Computed values

formula, space group, theory, elastic shear modulus [GPa], Young's modulus E [GPa], measured
Ba3Te2O9, P63/mmc, r²SCAN, 36, 93, -
PbBe15O16, P3, r²SCAN, 111, 274, -
ScCoB4, Cmmm, r²SCAN, 190, 448, -
HgCd2BeTe4, P-4m2, r2SCAN+rVV10, 17, 45, -
NaI, P63/mmc, r²SCAN, 10, 24, "NaI (Fm-3m): shear modulus 8.59 GPa; NaI (NaCl structure, Fm-3m): Young's modulus 21.85 GPa (polycrystal, 298 K, Voigt-Reuss-Hill average of single-crystal constants, from single-crystal elastic constants)"
ZrIn2, I41/amd, r2SCAN+rVV10, 53, 134, -
LiBe2InTe4, I-4, r2SCAN+rVV10, 24, 60, -
TiTaRu2, Fm-3m, PBEsol, 85, 229, -
Cu2AgP6, P21/c, r²SCAN, 45.7, 116, -
Rb2Ni3O7, P-1, r2SCAN+U+rVV10, 26, 71, -
Zn8Al16O31, R3m, r²SCAN, 107, 272, -
ordered Hf0.5Zr0.5Al3, P4/mmm, PBEsol, 89, 209, -
Au2CdP8, P21/c, r²SCAN, 35, 91, -
PtInSb, F-43m, r2SCAN+rVV10, 27, 76, -
Ti5C4H, P3m1, r²SCAN, 157, 379, -
Zr4N3H, Pm-3m, r²SCAN, 132, 332, -
TaNiB, Pnma, r²SCAN, 186, 461, -
Cu3Co2GaO6, P63/mcm, r2SCAN+U, 70, 188, -
Li5Ga7Al3Sn5Sb5, Pmm2, r2SCAN+rVV10, 33, 81, -
ZrAuIn, F-43m, r²SCAN, 56, 145, -
GaAl2N3, Pnnm, r²SCAN, 119, 297, -
CsKAs, P4/mbm, r2SCAN+rVV10, 7, 16, -
Mg5Al6O14, R3, r²SCAN, 120, 292, -
Mg6Pd3Sn, P4/mmm, PBEsol, 20, 54, -